| Compound | Space group | Case | Theory | Result | experimental value |
|---|---|---|---|---|---|
| FeB-type HfSi | Pnma | - | r2SCANh | a 6.868 Å; b lattice parameter 3.768 Å; unit-cell edge length c 5.220 Å | a = 6.889, b = 3.772, c = 5.223 Å (diffraction, on the paper's own axes) |
| Magnéli phase V5O9 | P-1 | - | PBE+U | a 7.026 Å; b lattice parameter 8.484 Å; unit-cell edge length c 11.175 Å; lattice angle α 74.44 deg; unit-cell angle β 71.79 deg; interaxial angle gamma 70.49 deg | a = 5.47 Å (four-circle X-ray diffraction, on the paper's own axes) |
| strontium carbide-I | - | - | r2SCAN | a 4.100 Å | a = 4.121, c = 6.755 Å (tetragonal, CaC2 type) |
| rhombohedral beryllium silicate | R3̄ | - | BEEF-vdW | elastic stiffness c33 372 GPa; elastic stiffness c44 84.3 GPa; elastic stiffness c66 87.0 GPa | C33 391 GPa (phenacite, single crystal, 298 K), C44 91.4 GPa (phenacite, single crystal, 298 K) |
| rhombohedral zinc germanate | R3̄ | based on the r2SCAN crystal structure | r2SCAN0 | calculated min. direct gap 5.14 eV | band gap 4.68 eV |
| orthorhombic aluminium oxychloride | Pmmn | - | r2SCAN0 | V/N 15.2 Å3/atom | volume 16.71 Å³/atom (diffraction) |
| tetragonal zinc fluoride | - | - | PET-OMATPES (a learned potential that was trained on r2SCAN), at its own relaxed structure and not DFT's | formation energy per atom -2.58 eV per atom | formation enthalpy -764.4 kJ/mol (298 K, fluorine bomb calorimetry) |
| cubic zirconium(IV) nitride | - | based on the r2SCAN crystal structure | G0W0@r2SCAN | calculated bandgap energy 1.48 eV | band gap 1.6 eV (cubic (c-Zr3N4)) |
| monoclinic lanthanum calcium oxyborate | Cm | - | PBEsol | V/N 12.7 Å3/atom | volume 13.01 Å³/atom (diffraction) |
| beta-iron monoboride | - | - | r2SCAN0 | spin moment per Fe atom 3.16 Bohr magnetons | ordered moment 1.1 μB (for Fe, 4 K, magnetisation) |
| ErBiW2O9 | Pnma | - | vdW-DF2 | a 32.742 Å; b lattice parameter 5.787 Å; unit-cell edge length c 4.018 Å | a = 32.112, b = 5.64, c = 3.958 Å (293 K, diffraction, on the paper's own axes) |
| orthorhombic barium titanium germanate | Cmm2 | - | LDA | formation energy per atom -2.76 eV per atom | - |
| C15 CaAl₂ | Fd3̄m | - | r2SCAN | formation energy per atom -0.37 eV per atom | formation enthalpy -100 kJ/mol, or -0.346 eV/atom |
| tetragonal yttrium nickel borocarbide | I4/mmm | - | r2SCAN | longitudinal sound velocity 7.00 km s⁻¹; S-wave velocity V_S 3.63 km s⁻¹; Debye temperature T_D 544 K | Debye temperature 525 K (300 K, from elastic constants, RVS) |
| rock-salt europium telluride | Fm3̄m | - | HSE06 | calculated min. direct gap 1.87 eV | - |
| tremolite (Ca₂Mg₅Si₈O₂₂(OH)₂) | - | - | PBE | formation energy per atom -2.74 eV per atom | formation enthalpy -12314 kJ/mol (tremolite, 298 K, assessed database value) |
| Heusler Pd₂HfAl | - | - | HSE06+D3 | V/N 15.6 Å3/atom | - |
| TbPO4 | I41/amd | - | r2SCAN+D4 | isotropic shear modulus 65.4 GPa; tensile modulus (isotropic) 172 GPa; polycrystalline Poisson's ratio ν 0.318; elastic stiffness c11 298 GPa; elastic stiffness c12 31.7 GPa; elastic stiffness c13 103 GPa | - |
| K3Cr2P3S12 | P21/c | - | PBEsol | a 9.721 Å; b lattice parameter 12.316 Å; unit-cell edge length c 19.261 Å; unit-cell angle β 113.74 deg | - |
| tetragonal copper aluminum ditelluride | I4̄2d | - | r2SCAN | calculated bandgap energy 1.66 eV | band gap 2.06 eV |
| CsCl-type thallium(I) bromide | Pm3̄m | structure relaxed with r2SCAN+rVV10 | G0W0@r2SCAN | calculated min. direct gap 3.28 eV | smallest direct gap 3.02 eV (CsCl structure, 4.2 K, X6+ to X6-) |
| calcium magnesium metasilicate diopside | - | - | PBE | formation energy per atom -2.91 eV per atom | formation enthalpy -3201 kJ/mol (298.15 K, critical compilation of experimental data) |
| ruthenium | - | - | LAK | elastic stiffness c33 605 GPa; elastic stiffness c44 172 GPa; elastic stiffness c66 181 GPa | C33 624.2 GPa (hcp), C44 180.6 GPa (hexagonal, single crystal, 298 K), C66 191.3 GPa (hcp, single crystal, 173 K) |
| orthorhombic europium indium phosphide (Eu₃In₂P₄) | Pnnm | - | HSE06 | net magnetic moment μ 2.33 μB per atom | - |